First-principles data

compound & space group & measured & theory & result \\
\hline
AgCu2SbTe4 & I-42m & - & r²SCANh & theoretical Eg (direct) 0.28 eV; mass density 6.12 g/cc; ΔE vs. competing phases 3 meV per atom \\
B2 YAg & - & volume 23.70 Å³/atom (diffraction) & r2SCAN & atomic volume 23.8 Å³/atom \\